Computed values

compound; space group; functional; average volume per atom [Å3/atom]; experiment
Pd₃Ba₄; I-43d, cubic; DFT-r2SCAN; 33.8; -
Mn16O31N; Fmm2; r2SCAN+U; 9.3; -
ZrAsTe; Immm, orthorhombic; r2SCAN+rVV10; 23.8; -
MnOs3; Pmmm; DFT-r2SCAN; 13.8; -
Ca2V3O8; C2/m; r2SCAN+rVV10; 11.9; -
V₃HfO₉; Cc, monoclinic; r2SCAN+U; 16.8; -
Cr2TiSe4; C2/m; DFT-r2SCAN; 20.3; -
Mo₃Ti₄PdCu₂₄Se₃₂; I-42m, tetragonal; DFT-r2SCAN; 21.9; -
AlLu₃O₆; R-3, rhombohedral; r2SCAN+rVV10; 12.3; -
Sc₃As₂Te; I4/mmm, tetragonal; DFT-r2SCAN; 22.1; -
Hf₅C₄N; Immm, orthorhombic; DFT-r2SCAN; 12.3; -
BaPbTi2O6; Amm2; DFT-r2SCAN; 13.1; -
TlGaTe2; I4/mcm; r2SCAN+rVV10; 30.6; volume 30.48 Å³/atom (diffraction)
NbBiBa₂O₆; R-3, rhombohedral; r2SCAN+rVV10; 15.6; -
Mn₃Ta; P3m1, trigonal; DFT-r2SCAN; 14.0; -
MnCu₃Te₄; P-43m, cubic; r2SCAN+rVV10; 23.8; -